Computed values

When orthorhombic PtSnS (Pca2<sub>1</sub>, orthorhombic) is calculated with PET-MAD-S 1.6 (machine-learned potential), the bulk elastic modulus is 115 GPa. We ran HSE on tetragonal MgTiN<sub>2</sub> (I4<sub>1</sub>/amd, tetragonal) (using the MgTaN<sub>2</sub> cell parameters) (remark: without LO-TO splitting) and found that its maximum zone-center phonon frequency (no LO-TO splitting) is 581 cm^-1. We ran rev-vdW-DF2 on SrFeRhP2 (I-4m2) and found that its V/N is 17.4 A^3/atom. When orthorhombic BeZn<sub>3</sub>S<sub>4</sub> (Amm2, orthorhombic) is calculated with GGA-PBEsol (remark: without LO-TO splitting), the maximum zone-center phonon frequency (no LO-TO splitting) is 512 cm^-1. We ran rVV10 on HgB2C8N8 (P-3m1) (-1.5% biaxial strain in the (0001) plane) and found that its V/N is 16.3 A^3/atom. When LaY2LuO6 (P3m1) is calculated with r2SCAN+D3(BJ), the V/N is 13.9 A^3/atom. We ran LDA on cubic ScAgZn<sub>2</sub> (Fm-3m, cubic) and found that its V/N is 15.4 A^3/atom. When tetragonal CaRhAl<sub>4</sub>Si<sub>2</sub> (P4/mmm, tetragonal) is calculated with PET-OMAD-S (machine-learned potential), the ΔH<sub>f</sub> is -0.54 eV per atom. We ran MACE-MPA-0 (machine-learned potential) on tetragonal TaNb<sub>3</sub>W<sub>2</sub>Mo<sub>2</sub> (I4mm, tetragonal) and found that its polycrystalline shear wave velocity is 2.528 km s⁻¹ and its elastic Debye temperature θ<sub>D</sub> is 329.9 K. When orthorhombic NaLiCl<sub>2</sub> (Amm2, orthorhombic) is calculated with HISS, the V/N is 23.7 A^3/atom. When monoclinic Ag<sub>2</sub>BiAsO<sub>6</sub> (C2, monoclinic) (uniaxial strain ε = +2.4% along [100]) is calculated with GGA-PBEsol (remark: without LO-TO splitting), the maximum zone-center phonon frequency (no LO-TO splitting) is 606 cm^-1. When tetragonal FePt<sub>4</sub> (I4/m, tetragonal) is calculated with HSE, the D(E) averaged from about 0.2 eV below to about 0.2 eV above E<sub>F</sub> is 0.597 states/eV per atom, the spin polarization near E<sub>F</sub> is -46.81 %, the isotropic shear modulus μ (Hill approximation) is 63.78 GPa, the aggregate Young's modulus Y (VRH) is 175.6 GPa, the c<sub>11</sub> is 323.7 GPa and the c<sub>12</sub> is 206.6 GPa. We ran WC on cubic NbFeCoSi (F-43m, cubic) and found that its magnetic moment is 0.49 μB per atom. Measurements on MgAl2O4 (Cmcm) find a = 2.798, b = 9.253, c = 9.446 Å (single crystal, single-crystal X-ray diffraction, on the paper's own axes). Measurements on unstrained MgAl2O4 (Fd-3m) find a density of 3.57 g/cm³. We ran r²SCAN on CaTi2O4-type MgAl<sub>2</sub>O<sub>4</sub> (uniaxial strain ε = +1% along [001]) and found that its lattice parameter a is 2.771 Å, its cell length b is 9.146 Å, its c-axis length is 9.466 Å, its theoretical density is 3.939 g/cc, its mean nearest-neighbour (NN) spacing is 1.902 Å and its distance from magnesium to the closest atom in its first coordination shell is 2.018 Å. When hexagonal W<sub>2</sub>AlC (P6<sub>3</sub>/mmc, hexagonal) (using the Ti<sub>2</sub>AlC cell parameters) is calculated with TM, the D(E) averaged from about 0.2 eV below to about 0.2 eV above E<sub>F</sub> is 0.636 states/eV per atom. When cubic CeO<sub>2</sub> ((110) in-plane biaxial strain of -4.5%) is calculated with LDA+U, the E(ε) − E(0) is 60.85 meV per atom and the average in-plane stress (σ<sub>xx</sub> + σ<sub>yy</sub>)/2 (tensile > 0) is -16.79 GPa.